At the PBEsol level, the (100) surface of TiV5 in Cmmm (4.3 Å film) shows a work function of 4.40 eV.
According to PBEsol+DMFT, the PdCo4Mn(1 1 0) surface in P2/m, monoclinic (4.4 Å thick layer) has a largest lasting moment of a d shell in the paramagnet of 4.006 μB and a largest instantaneous moment of a d shell of 4.088 μB.
At the PBEsol level, a (110) film of HfPtPb (about 11 Å thick, with Sn for the outermost Pb) shows a calculated band gap of 0.00 eV.
According to PET-OMat-S (machine-learned potential), a neutral germanium-on-aluminum antisite defect (GeAl) (next to 1 Al and 2 Ge) in SnAl2Sr3Ge in Imm2, orthorhombic (35-atom cell, chemical potentials of the pure elements) has a formation energy of -0.17 eV.
At the SevenNet-l3i5 (machine-learned potential) level, the (110) surface of ZrTi2Fe3 in P4/mmm (8.4 Å film) shows a surface energy of 1.63 J/m2.
At the PBEsol level, the In4La5Sr(1 1 0) surface in P4/mmm, tetragonal (11.0 Å thick layer) shows a work function of 2.98 eV.
At the rev-vdW-DF2 level, a lead substitutional on silicon (PbSi) (4-fold site) in benitoite-type BaSi4O9 (1 of 8 replaced) (remark: doubtful: it includes the strain energy of another functional's geometry) shows a substitution energy of 7.50 eV.
At the HSE06 level, NiFe2Mn in R-3m, rhombohedral shows a magnetic moment of 2.46 μB/atom.
According to HSE06, the (311) surface of Ra2Si in Fm-3m (9.7 Å film) has a work function of 2.01 eV.
According to rMS-RPBEl, a neutral yttrium-on-rhodium antisite defect (YRh) in RhIr3Y2 in R-3m, rhombohedral (24-atom cell, chemical potentials of the pure elements) (remark: doubtful: it includes the strain energy of another functional's geometry) has a formation energy of 2.22 eV.
At the PET-OMat-S (machine-learned potential) level, SnSi3C in R3m, rhombohedral shows a lowest optical phonon at the zone centre (negative if imaginary) of 37.37 cm⁻¹.
At the TM level, a chromium substitutional on hafnium (CrHf) in AlB2-type HfB2 in P6/mmm, hexagonal (1 of 8 replaced) (remark: doubtful) shows a substitution energy of 3.15 eV.
At the r²SCAN level, an aluminum substitutional on indium (AlIn) in InAu3Pd in C2/c, monoclinic (1 of 6 replaced) shows a lattice constant a of 4.091 Å, a lattice constant b of 21.44 Å, a lattice constant c of 3.949 Å, a mean distance from the doped site to its 12 nearest neighbours of 2.850 Å and a change in volume per atom of -1.091 %.
According to r²SCAN, TiErGe in P4/nmm, tetragonal has a magnetic moment of 1.16 μB/atom. When TiErGe (P4/nmm) is measured, the saturation moment per atom is 2.767 μB (polycrystal, in a saturating field, 2 K, magnetisation isotherm up to 7 T).
At the HSE06 level, Ti4Co7Ge6 in Im-3m shows a density of states within about 0.4 eV of the Fermi level of 0.604 states/eV per atom.
At the PET-MAD-S 1.6+D3(BJ) (machine-learned potential) level, ZnLi2SiS2Te2 in C2, monoclinic shows a formation energy of -0.91 eV/atom.
At the PET-OMAD-S (machine-learned potential) level, a neutral palladium-on-gallium antisite defect (PdGa) in GaPdRhBa2 in P4/nmm, tetragonal (30-atom cell, chemical potentials of the pure elements) shows a formation energy of 1.17 eV.
According to SOGGA, orthorhombic PtSi in Pnma has a density of states within about 0.4 eV of the Fermi level of 0.255 states/eV per atom.
According to PBEsol, a vanadium substitutional on titanium in Zn2Ir4TiHf in P4/mmm, tetragonal (1 of 4 replaced) has a density of states within about 0.4 eV of the Fermi level of 0.404 states/eV per atom.
According to DD-r2SCANH, a chromium substitutional on zinc (CrZn) (4-fold site) in Mo3Zn2O8 in P6_3mc, hexagonal (1 of 4 replaced) (remark: doubtful: this method may have relaxed the cell to another structure than the given one) has a calculated widest gap near the Fermi level of 0.251 eV, a calculated gap between filled and empty levels of 0.102 eV, a net spin moment of the cell of 4 μB and a largest spin moment on one atom of 2.732 μB. Experimentally, undoped Mo3Zn2O8 (polar hexagonal A2Mo3O8 (kamiokite type), P63mc) has a band gap of 1.75 eV (single crystal, optical transmittance).
According to BEEF-vdW, the (10-10) surface of CaHgSn in P63mc (16.6 Å film) has a density of states within about 0.2 eV of the Fermi level of 0.363 states/eV per atom.
According to r2SCAN+D3(BJ), a neutral S vacancy (site 1 of 2) in Sc4S3 in Cmmm (28-atom cell) has a density of states within about 0.4 eV of the Fermi level of 0.587 states/eV per atom.
At the HSE03 level, the HfSc5N6(0 1 0) surface in C2/m, monoclinic (4.7 Å thick layer) shows a calculated band gap of 0.00 eV.
According to MACE-MPA-0 (machine-learned potential), AlZnAsSe in R3m, rhombohedral has a shear modulus (Hill average) of 32.23 GPa, a Young's modulus (Hill average) of 83.71 GPa, an elastic constant C11 of 115.4 GPa, an elastic constant C12 of 49.51 GPa, an elastic constant C13 of 39.43 GPa and an elastic constant C33 of 136.6 GPa.